Computed values

Within PBEsol, Ta3Co8Sn (R3m) is found to have a volume of 12.3 Å³/atom.
Within SevenNet-0 (machine-learned potential), Li2SnS3 (Cc, #9) is found to have a volume of 22.8 Å³/atom. In the lab, Li2SnS3 (C2/c) shows a volume of 18.06 Å³/atom (296 K, diffraction).
TaCuZn2 (Cmmm, #65) was studied in r²SCAN+rVV10, where its volume equals 13.9 Å³/atom.
Within rVV10, TaWMo3S10 (Cm, #8) is found to have a volume of 18.7 Å³/atom.